Compound	Space group	Case	Functional	Remark	Result	experiment
Pu2Ir3Rh3B4	P6/mmm, no. 191	superlattice period 1 + 1	DFT-PBEsol	-	elastic stiffness constant C13 195.5 GPa; elastic stiffness constant C33 381.6 GPa; elastic stiffness constant C44 141.2 GPa; max. atomic spin moment m_s 4.797 μ_B; polycrystalline Poisson's ratio ν (Hill average) 0.295; polycrystalline longitudinal elastic wave velocity v_l 5.215 km s⁻¹	-
CaCoAuGe2	I-4m2, no. 119	-	DFT-PBEsol	-	elastic stiffness constant C13 77.52 GPa; elastic stiffness constant C33 165.3 GPa; elastic stiffness constant C44 45.38 GPa; highest Γ-point phonon frequency of the simulation cell 245.2 cm^-1; max. atomic spin moment m_s 1.125 μ_B; polycrystalline Poisson's ratio ν (Hill average) 0.309	-
CuCo2Sn	P4/mmm, no. 123	-	DFT-PBEsol	-	elastic stiffness constant C13 158.9 GPa; elastic stiffness constant C33 212.6 GPa; elastic stiffness constant C44 116.4 GPa; highest Γ-point phonon frequency of the simulation cell 264.7 cm^-1; max. atomic spin moment m_s 0.623 μ_B; polycrystalline Poisson's ratio ν (Hill average) 0.315	-
rutile GeO2	-	-	PET-OMat-S (machine-learned potential)	-	elastic stiffness constant C13 145.8 GPa; elastic stiffness constant C33 490.1 GPa; elastic stiffness constant C44 133.7 GPa	C13 187.4 GPa (single crystal, ultrasonics), C33 599.4 GPa (rutile structure, 298 K), C44 161.5 GPa (single crystal, ultrasonics)
BaCo3Pb2	P6/mmm	-	HISS	doubtful: the cell isn't fully relaxed	elastic stiffness constant C13 37.85 GPa; elastic stiffness constant C33 99.95 GPa; elastic stiffness constant C44 18.56 GPa; highest Γ-point phonon frequency of the simulation cell 171.6 cm^-1; max. atomic spin moment m_s 2.074 μ_B; polycrystalline Poisson's ratio ν (Hill average) 0.437	-